Simulation summary

Compound & Space group & Case & Theory & Remark & Result & expt. \\
\hline
Pu2C3-type La₂C₃ & - & - & r2SCAN meta-GGA & - & density of states within about 0.4 eV of the Fermi level 0.609 states/eV per atom & - \\
Ta₅TiC₃Si₃ & Cm, #8 & (001) in-plane biaxial strain of -2.25% & DFT (PBEsol) & - & density of states within about 0.4 eV of the Fermi level 0.406 states/eV per atom; energy relative to the unstrained cell 13.60 meV/atom; mean in-plane stress, positive in tension -7.340 GPa & - \\
RuCo₂NiSi₈ & C2/m, #12 & under 3 GPa & DFT (PBE) & - & density of states within about 0.4 eV of the Fermi level 0.359 states/eV per atom & - \\
In6PAs2Sb3 & Cm & +1% biaxial strain in the (100) plane, other dimensions held & DFT (PBE) & - & density of states within about 0.4 eV of the Fermi level 0.444 states/eV per atom; energy relative to the unstrained cell 0.859 meV/atom; mean in-plane stress, positive in tension 0.890 GPa & - \\
L10 PtCo & - & - & DFT (PBEsol) & not the ground state & density of states within about 0.4 eV of the Fermi level 1.561 states/eV per atom; largest spin moment on one atom 1.506 μB & ordered moment = 1.7 μB (for Co, on a powder) \\
Ag₂CuSn & P3m1, #156 & - & r2SCAN meta-GGA & doubtful & density of states within about 0.4 eV of the Fermi level 0.346 states/eV per atom & - \\
ZrRuCo₅Ge₆ & Cmm2, #35 & - & DFT (PBE) & - & density of states within about 0.4 eV of the Fermi level 0.737 states/eV per atom & - \\
Ag₅SnPbO₆ & P312, #149 & -2.25% [112̄0] uniaxial strain & RPBE & - & density of states within about 0.4 eV of the Fermi level 0.125 states/eV per atom & - \\
ZrNiSi2 & P4mm & - & DFT (PBEsol) & - & density of states within about 0.4 eV of the Fermi level 0.354 states/eV per atom & - \\
Mo2Re2S7Se & P3m1 & +4.5% biaxial strain in the (0001) plane, other dimensions held & PBE+D3(BJ) & - & density of states within about 0.4 eV of the Fermi level 0.464 states/eV per atom; energy relative to the unstrained cell 37.51 meV/atom; mean in-plane stress, positive in tension 7.296 GPa & - \\
Ag₅In₃Sb₄ & Pmm2, #25 & shear strain of +5.4% between the [001] and [010] directions & vdW-DF & doubtful & density of states within about 0.4 eV of the Fermi level 0.367 states/eV per atom & - \\
W₂GeSi₃ & Pm, #6 & +1.5% [001] uniaxial strain & RPBE & - & density of states within about 0.4 eV of the Fermi level 0.156 states/eV per atom & - \\
IrCo₂NiSi₈ & C2/m, #12 & - & DFT-LDA & - & density of states within about 0.4 eV of the Fermi level 0.289 states/eV per atom & - \\
LiHgC₁₂ & P6/mmm, #191 & - & GFN1-xTB (tight binding) & doubtful: it relaxed to a cell whose proportions differ from the given one's by over 8% & density of states within about 0.4 eV of the Fermi level 0.104 states/eV per atom & - \\
ScCo4Al8 & I4/mmm & -1.6% biaxial strain in the (110) plane & DFT (PBEsol) & - & density of states within about 0.4 eV of the Fermi level 0.649 states/eV per atom; energy relative to the unstrained cell 6.815 meV/atom; mean in-plane stress, positive in tension -5.127 GPa & - \\
CoIn₃ & P4₂/mnm, #136 & (001) in-plane biaxial strain of -1.5% & AM05 & - & density of states within about 0.4 eV of the Fermi level 0.442 states/eV per atom & - \\
TaZr5C4Si2 & P-3m1 & on the lattice of TaTi5C4Si2 & DFT (PBE) & - & density of states within about 0.4 eV of the Fermi level 0.254 states/eV per atom & - \\
In₂Ga₃AlP₆ & Cm, #8 & - & r2SCAN+D3(BJ) & doubtful: the average over energy may be far from the value at the Fermi level itself, and can even change the other way & density of states within about 0.4 eV of the Fermi level 0.226 states/eV per atom & - \\
VGe₂Sb & P3m1, #156 & under 6 GPa & optB88-vdW & - & density of states within about 0.4 eV of the Fermi level 0.672 states/eV per atom & - \\
Ta₅WC₆ & Cmmm, #65 & - & DFT-LDA & - & density of states within about 0.4 eV of the Fermi level 0.351 states/eV per atom & - \\
CdCr₂Te₄ & Fd3̄m, #227 & - & DFT (PBEsol) & - & density of states within about 0.4 eV of the Fermi level 0.195 states/eV per atom; spin polarisation near the Fermi level 54.42 %; shear modulus (Hill average) 19.92 GPa; Young's modulus (Hill average) 53.55 GPa; elastic constant C11 77.58 GPa; elastic constant C12 47.18 GPa & - \\
Co₃Pt₂Si₁₀ & I4/mmm, #139 & (100) in-plane biaxial strain of -1.5% & TPSS & - & density of states within about 0.4 eV of the Fermi level 0.226 states/eV per atom & - \\
SiSn & Cm & +3% biaxial strain in the (001) plane, other dimensions held & revTPSS & doubtful & density of states within about 0.4 eV of the Fermi level 0.443 states/eV per atom; energy relative to the unstrained cell 15.89 meV/atom & - \\
CoAg₂Al₃ & P3m1, #156 & FM & DFT-LDA & - & density of states within about 0.4 eV of the Fermi level 0.595 states/eV per atom; spin polarisation near the Fermi level -24.28 %; largest spin moment on one atom 0.844 μB & - \\